First-principles data

crystal  space group  system  theory  result  measured
Sc2Os3Al  P63/mmc  -  r2SCAN meta-GGA  logarithmic mean energy of the phonons that couple in r2SCAN 10.6 meV; London penetration depth without defects in r2SCAN 80 nm; coherence length without defects 25 nm; spread of the superconducting gap over the Fermi surface in r2SCAN 50 %; product of λ and the phonons' mean square energy in r2SCAN 183 meV²  -
AgCaLaS2Se  Pnma  (012) slab  r2SCAN meta-GGA  surface energy 0.70 J/m²  -
Ca4MgSr5Te10  R3m  -  r2SCAN meta-GGA  net moment 0.00 μB per atom  -
BaPTe3  P2_1/c  (10-1) slab  r2SCAN meta-GGA  surface energy 0.18 J/m²  -
La2S5Sn  Pbam  -  r2SCAN+rVV10  energy of formation -1.82 eV per atom  -
KMgRbSb  P4/nmm  -  r2SCAN meta-GGA  volume 42.9 Å³ per atom  -
MgN3Zr2  I4/mmm  -  r2SCAN meta-GGA  bulk modulus 232 GPa  -
lambda-Ta2O5  Pbam  -  HSE06 hybrid DFT  volume 12.3 Å³ per atom  Ta2O5 (Pmmm): volume = 12.73 Å³/atom (diffraction)
B4CoEr  Cmmm  -  r2SCAN meta-GGA  energy of formation -0.64 eV per atom  -
Be2CoCuO4  P6_3/mmc  -  r2SCAN+U  bulk modulus 212 GPa  -
KBiTi2O6  P4/mmm  -  a learned potential, on a structure that the potential relaxed and DFT didn't  volume by a learned potential, on a structure that it relaxed and DFT didn't 11.66 Å³ per atom; formation energy by a learned potential, on a structure that it relaxed and DFT didn't -2.564 eV per atom; energy above rivals by a learned potential, on a structure that it relaxed and DFT didn't 69 meV per atom  -
Ga2O5Pt  C2/m  temperature: 300, mass of: Pt, mass: 70.0  Boltzmann equation in r2SCAN, with Pt's mass set to 70  share of the lattice thermal conductivity that is tunnelling between modes at 300 K by the Boltzmann equation in r2SCAN, with one element's mass changed 1.88 %; share of the heat-carrying phonons' scattering that is by four-phonon collisions at 300 K by the Boltzmann equation in r2SCAN, with one element's mass changed 5.1 %; free path beyond which half of the heat is carried at 300 K by the Boltzmann equation in r2SCAN, with one element's mass changed 60.5 nm; lattice thermal conductivity along a at 300 K by the Boltzmann equation in r2SCAN, with one element's mass changed 8.13 W/(m K); lattice thermal conductivity along b at 300 K by the Boltzmann equation in r2SCAN, with one element's mass changed 27.60 W/(m K); lattice thermal conductivity along c at 300 K by the Boltzmann equation in r2SCAN, with one element's mass changed 13.81 W/(m K)  -
Cu2HgSe4Si  I-42m  -  r2SCAN meta-GGA  volume 22.5 Å³ per atom  -
Li3MgZrNb3W4O24  P2  -  r2SCAN meta-GGA  net moment 0.00 μB per atom  -
CdHfS3  R-3  -  r2SCAN with the gap of HSE06, with independent particles  film's extinction coefficient k at 193 nm 1.28; film's refractive index n at 193 nm 2.43  -
H4ScTi  P4/mmm  -  r2SCAN+rVV10  spin polarisation of the current, negative for the minority spin 0.00 %; root-mean-square Fermi velocity 3.19 10⁵ m/s; lowest plasma frequency of any direction 1.32 eV; resistivity times mean free path 72.9 10⁻¹⁶ Ω m²; resistivity times mean free path, along the best axis 51.1 10⁻¹⁶ Ω m²; resistivity times mean free path, along the worst axis 92.6 10⁻¹⁶ Ω m²  -